Computed values

With hybrid DFT (HSE06), we obtain for Cr3Sb2AsO12 in Cmmm a redshift of the HSE06 gap E_g upon FM alignment of the moments of 0.98 eV and a HSE06 band gap E_g for ferromagnetic ordering of 1.56 eV.

With r²SCAN+D4, we obtain for S3O3F10 in P1 an enthalpy of formation of -1.70 eV/atom.

Calculations on Mn5Cl8 in C2/m with r²SCAN+U+rVV10 yield a volume of 22.7 Å³/atom.

Calculations on Mn2K3SbO6 in C2/m with r²SCAN+U yield a computed band gap E_g of 2.04 eV.

With DFT (PBE), we obtain for Ni3VMg2Sb3 in Imm2 a volume of 17.9 Å³/atom.

With DFT (r2SCAN), we obtain for LaRh in Pm-3m a volume of 22.9 Å³/atom.

Calculations on PdGdAs in R3m with DFT (r2SCAN) yield a density of 9.07 g cm⁻³, an energy above the convex hull of competing phases of 37 meV/atom, an atomization energy per atom of 4.90 eV/atom and an electronic density of states at the Fermi level N(E_F) of 0.12 per eV per atom.

With hybrid DFT (HSE06), we obtain for magnesium tetraphosphide in C2/c a computed smallest direct gap of 1.77 eV.

Experimentally, LiFePO4 (Pnma) has a volume of 10.41 Å³/atom (293 K, diffraction). With DFT (r2SCAN), we obtain for beta-LFP a volume of 10.1 Å³/atom.

With DFT (r2SCAN), we obtain for RhCs2H5 in Fmm2 a computed band gap E_g of 1.56 eV.

With DFT (PBE), we obtain for Ti4ReOs2Pt in I4/mmm a computed band gap E_g of 0.00 eV.

Calculations on Ni2V4O13 in P-1 with r²SCAN+U yield a density of 3.37 g cm⁻³.